| Compound | Symmetry | System | Method | Remark | Result | observed |
|---|---|---|---|---|---|---|
| ZrNbCN | P4/mmm | +3.6% biaxial strain in the (001) plane | PBEsol | - | strain perpendicular to the (001) plane -1.167 % | - |
| NiPS$_{3}$ (nickel phosphorus trisulfide) | No. 12 | (001) in-plane biaxial strain of -0.5% | rev-vdW-DF2 | - | total magnetic moment per atom 0.00 Bohr magnetons per atom | - |
| B1 hafnium nitride | - | - | LDA | - | N(E) within ~0.2 eV of E$_{F}$ 0.293 states/eV per atom; average band velocity magnitude at E$_{F}$ 11.27 10⁵ m/s; Hill-averaged shear modulus G$_{H}$ 177.8 GPa; modulus of elasticity (Hill average) 447.9 GPa; c$_{11}$ 691.8 GPa; c$_{12}$ 119.7 GPa | shear modulus 141 GPa (isotropic average), Young's modulus 530 GPa (fcc), C11 679 GPa (295 K, neutron scattering), C12 119 GPa (rock salt) |
| BC$_{2}$N | No. 25 | (100) in-plane biaxial strain of -1.5% | GW (G0W0 from PBE) | - | calculated lowest direct band-gap energy E$_{dir}$ 3.332 eV | - |
| Zn3SSeTe | P3m1 | (11-20) in-plane biaxial strain of +1.5% | HSE06@PBE | - | calculated lowest direct band-gap energy E$_{dir}$ 0.897 eV | - |
| PbO (lead(II) oxide) | - | 2D form, +1.5% in-plane biaxial strain | PBE | without LO-TO splitting | highest optical phonon frequency at Γ 436 cm^-1 | - |
| SnMoS$_{2}$Se$_{2}$ | No. 156 | (0001) in-plane biaxial strain of +0.75% | r²SCAN+rVV10 | - | strain perpendicular to the (0001) plane -0.491 % | - |
| Cu$_{4}$ICl$_{3}$ | No. 215 | (111) in-plane biaxial strain of -1% | PBE0 | doubtful: the pseudopotential, basis or grid may have caused an error | calculated lowest direct band-gap energy E$_{dir}$ 2.259 eV | - |
| GeSi3 | C2/m | - | HSE06@PBE | - | calculated lowest direct band-gap energy E$_{dir}$ 1.446 eV | - |
| Au$_{3}$Cu$_{3}$Sn$_{2}$ | No. 187 | (0001) in-plane biaxial strain of +1% | revPBE+SOC | - | N(E) within ~0.2 eV of E$_{F}$ 0.278 states/eV per atom | - |
| InS (indium monosulfide) | - | 2D form | PBEsol | - | calculated bandgap 2.01 eV | - |
| KLi$_{2}$AuO$_{2}$ | No. 1 | - | MACE-MPA-0 (machine-learned potential) | - | ΔE$_{f}$ -1.29 eV/atom | - |
| Sn$_{4}$PbS$_{3}$Te$_{2}$ | No. 160 | - | PBE | - | mass density 6.013 g/cm^3; ⟨d$_{NN}$⟩ 2.971 angstrom; a-axis length 4.315 angstrom; c-axis length 53.09 angstrom; average distance from the Pb site to its 6 nearest neighbors 3.033 angstrom | - |
| Al$_{2}$PAs | No. 8 | in the Ga$_{2}$PAs lattice | vdW-DF | doubtful | m$_{e}$* 0.34 m_e | - |
| portlandite CaH$_{2}$O$_{2}$ | - | (0001) in-plane biaxial strain of +1.5% | PET-OMat-S+D3(BJ) (machine-learned potential) | - | strain-induced change in total energy 1.917 meV atom⁻¹; mean in-plane stress (negative in compression) 1.927 GPa | - |
| Re$_{2}$S$_{2}$SeTe | No. 156 | - | LDA | - | ΔE$_{f}$ -0.27 eV/atom | - |
| AlGaAsP | No. 25 | (010) in-plane biaxial strain of -2.4% | r²SCAN | - | calculated bandgap 1.37 eV | - |
| MnTe$_{2}$ (manganese ditelluride) | No. 194 | - | rev-vdW-DF2 | - | total magnetic moment per atom 0.85 Bohr magnetons per atom | - |
| MnCl$_{2}$ (manganese chloride) | No. 164 | in the TiCl$_{2}$ lattice | LDA | - | maximum local spin moment 4.605 μB | - |
| CoGa | Pm-3m | on the lattice of CoFe | PBE | - | total magnetic moment per atom 0.00 Bohr magnetons per atom | - |
| CdI2-type magnesium iodide | - | (0001) in-plane biaxial strain of +2.4% | r²SCAN+D3(BJ) | without LO-TO splitting | highest optical phonon frequency at Γ 250 cm^-1 | - |
| Ta$_{3}$B$_{2}$Si | No. 164 | under uniaxial strain of +2.4% in the [0001] direction | RPBE | - | N(E) within ~0.2 eV of E$_{F}$ 0.421 states/eV per atom | - |
| Ta3VO10 | Pm | - | PBE+U | doubtful | m$_{e}$* 2.15 m_e | - |
| Cd4SSeTe2 | P3m1 | - | revPBE | - | volume per atom 33.0 A^3/atom | - |